NaHfGa<sub>8</sub> (#12), (010) facet, thickness t = 6.7 Å / GGA-PBE / work function Φ: 3.93 eV
litharge (PbO), atomically thin sheet, number of layers: 3 / r2SCAN+rVV10 / ionization energy: 4.37 eV
ZrSnS<sub>4</sub> (#12) / rev-vdW-DF2 / avg. interlayer spacing: 5.822 angstrom
AlTaO4 (I41md) / r²SCAN / volume: 10.3 A^3/atom; vs lab value: AlTaO4 (C2/m): volume = 11.73 Å³/atom (diffraction)
GaAl<sub>3</sub>As<sub>3</sub>Bi (#160), neutral V<sub>Al</sub> defect (next to 1 As and 3 Bi), 32 atoms per supercell / GGA-PBEsol / maximum local spin moment: 0.081 μB
hexagonal WC (#187), (0001) biaxial strain, ε<sub>∥</sub> = -3% / GGA-PBEsol / density of states within about 0.4 eV of the Fermi energy: 0.138 states/eV per atom
InAlO<sub>3</sub> (#161), (11-20) facet, thickness t = 7.7 Å / vdW-DF / ionization energy: 6.66 eV
GaAlInP<sub>2</sub>As (#8), Te<sub>P</sub> defect (next to 2 Al and 2 Ga), substitution level 1/12 / r²SCAN / length of lattice vector a: 17.56 angstrom / cell length b: 4.050 angstrom / unit-cell parameter c: 8.146 angstrom / doped-site bond distance d<sub>avg</sub>, averaged over the 4 nearest neighbours: 2.740 angstrom / per-atom volume change ΔV/V<sub>0</sub>: 2.672 %
MoGeSi (#107), neutral V<sub>Mo</sub> defect, 27-atom host supercell, chemical potentials taken from the elemental phases / PET-OMAD-S (machine-learned potential) / defect formation energy: 3.16 eV
Pd4Se (P-421c), (001) surface, 8.5 Å film / r²SCAN / average nearest-neighbor distance: 2.459 angstrom / slab thickness d between the centres of the outermost atoms: 7.031 angstrom / minimum interatomic distance: 2.432 angstrom
NiCu<sub>3</sub>Al<sub>4</sub> (#47), neutral V<sub>Cu</sub> defect (14-fold site), 32-atom host supercell, chemical potentials taken from the elemental phases / r²SCAN (remark: doubtful: it includes the strain energy of another functional's geometry) / defect formation energy: 0.29 eV
In<sub>3</sub>Al<sub>2</sub>As<sub>2</sub>Sb<sub>3</sub> (#44) / SevenNet-l3i5 (machine-learned potential) / θ<sub>D</sub> from the mean sound velocity: 202.3 K
TaNbN2 (P-6m2) / GGA-PBEsol / incompressibility: 350 GPa
half-Heusler TiPtGe (#216) / r²SCAN / theoretical band gap E<sub>g</sub>: 1.09 eV
lautite (CuAsS), (010) facet, thickness t = 5.6 Å / r²SCAN / CBM depth below vacuum: 4.01 eV
In<sub>2</sub>Ga<sub>3</sub>AlN<sub>6</sub> (#6), neutral Al<sub>Ga</sub> defect (site 3 of 3), 24-atom host supercell, chemical potentials taken from the elemental phases / PET-OMat-S (machine-learned potential) / defect formation energy: -1.71 eV